Within r2SCAN+rVV10, Zr5Al [Cmmm] is found to have a computed bandgap energy of 0.0 eV.
Within N12-SX, In4GaP4Sb [Imm2] (at a pressure of 6 GPa) is found to have a computed bandgap energy of 1.4 eV.
Measurements on Mg0.5Zn0.5O (alloy, P63mc) find a band gap of 4.5 eV (film). Within revPBE0, ordered Mg0.5Zn0.5O [P4/nmm] (at a pressure of 1.5 GPa) is found to have a computed bandgap energy of 4.6 eV.
Ba3SrCa2S6 [Cm] was studied in HSE06, where its computed bandgap energy equals 3.1 eV.
Within HSE06, Na2LaScSeS3 [Pm] is found to have a computed bandgap energy of 2.8 eV.
Within r2SCAN-L, Sr2Ca2P2S [I4/mmm] is found to have a computed bandgap energy of 1.1 eV.
Within HSE06, V6WO12 [R-3] (remark: doubtful) is found to have a computed bandgap energy of 1.8 eV.
TiWCAs [P6_3mc] was studied in HSE06, where its computed bandgap energy equals 0.0 eV.
Within r2SCAN, ordered Sn0.125Ge0.125Si0.75 [R3] is found to have a computed bandgap energy of 0.0 eV.
When GeO2 (P42/mnm) is measured, the band gap is 4.68 eV (rutile). tetragonal germanium(IV) oxide was studied in GW (G₀W₀@r2SCAN), where its computed bandgap energy equals 4.2 eV.
Within CAM-B3LYP, ScHOSe [P2_1/m] is found to have a computed bandgap energy of 5.1 eV.
Within PBEsol, LiAg2Al3Te6 [P31m] (remark: doubtful: the gap is so narrow that the bands may be crossed or inverted) is found to have a computed bandgap energy of 0.1 eV.
Sr2F2ClBr [P4mm] (using the Ba2F2ClBr cell parameters) was studied in r2SCAN, where its computed bandgap energy equals 5.5 eV.
ScAu2Sb [I4/mmm] was studied in PBEsol, where its computed bandgap energy equals 0.0 eV.
Within r2SCAN, CsRb4ICl4 [Imm2] is found to have a computed bandgap energy of 4.6 eV.
Within HSE12s, MgHf3N4 [Pm-3m] is found to have a computed bandgap energy of 0.0 eV.
CuZnHgBTe4 [I-4] was studied in r2SCAN0, where its computed bandgap energy equals 1.9 eV.
Measurements on unstrained MoTe2 (P63/mmc) find a band gap of 1.0 eV (indirect, bulk). Within HSE06, 2H-molybdenum(IV) telluride (-2% biaxial strain parallel to (0001)) is found to have a computed bandgap energy of 1.2 eV.
Experiment gives unstrained AgGaS2 (I-42d) a band gap of 2.64 eV (300 K, direct, absorption). Within HSE06, tetragonal silver gallium disulfide (+1.5% [001] uniaxial strain, lateral dimensions fixed) is found to have a computed bandgap energy of 2.2 eV.
Within vdW-DF, MnCrAl [P4/nmm] is found to have a computed bandgap energy of 0.0 eV.
Experiment gives unstrained MoGe2 (phase not stated) a band gap of 0 eV (metallic, no gap). β-molybdenum digermanide [I4/mmm] ([001]–[100] shear strain: +3%) was studied in MS-B86bl, where its computed bandgap energy equals 0.0 eV.
Within TASK, Al2Se5 [I4/m] (+0.5% biaxial strain parallel to (001)) is found to have a computed bandgap energy of 2.2 eV.
Within HSE06, RhSbS [P2_13] is found to have a computed bandgap energy of 1.5 eV.
Within r2SCANh, Al6As5Sb [P-4m2] (at a pressure of 3 GPa) is found to have a computed bandgap energy of 1.8 eV.